MACE-MPA-0 (machine-learned potential) gives PtCuAl6 in P4/mmm a mean atomic volume of 14.9 A^3/atom.
SevenNet-0 (machine-learned potential) gives SrNi in P63/mmc a C44 of 15.52 GPa, an isotropic Poisson ratio (VRH) of 0.343, a v_L (polycrystal) of 3.541 km s⁻¹, a transverse sound velocity v_t of the polycrystalline aggregate of 1.730 km s⁻¹ and a Debye temperature Θ_D from the average sound velocity of 198.0 K.
HSE06 predicts that NaLa2TlTe4 in P2/m has a theoretical minimum vertical band gap of 1.912 eV.
LDA predicts that In2B2P3As in #160 (remark: without LO-TO splitting) has a highest-frequency Γ mode without LO–TO splitting of 713 cm⁻¹.
PET-OMAD-S (machine-learned potential) predicts that HP3-silicon disulfide ([110]–[001] shear strain: +1.12%) has an elastic strain energy of 0.270 meV atom⁻¹ and a tangential stress of 0.350 GPa.
TM gives spinel hafnium(IV) nitride a mean atomic volume of 13.1 A^3/atom. In experiments on Hf3N4 (I-43d), the volume is 10.75 Å³/atom (diffraction).
PBEsol gives TaNi6Al in #123 (remark: without LO-TO splitting) a highest-frequency Γ mode without LO–TO splitting of 330 cm⁻¹.
PBEsol predicts that Pt5Mg in #123 has a mean atomic volume of 15.1 A^3/atom.
HSE06 predicts that SrPbS2 in #166 has a ΔH_f of -1.42 eV/atom.
PBEsol gives Mg3Al in Fm-3m a mean atomic volume of 20.5 A^3/atom.
PBEsol gives NbRhCo2 in #123 a near-Fermi-level density of states (DOS, window half-width ≈ 0.2 eV) of 0.858 states/eV per atom, an average v_F of 3.150 10⁵ m/s, a Voigt–Reuss–Hill shear modulus of 149.8 GPa, an isotropic Young's modulus in the Voigt–Reuss–Hill (VRH) scheme of 378.7 GPa, a C11 of 416.6 GPa and a C12 of 206.1 GPa.
r2SCAN gives half-Heusler NbFeBi in #216 a hole effective mass (harmonic mean over directions) of 0.958 m_e.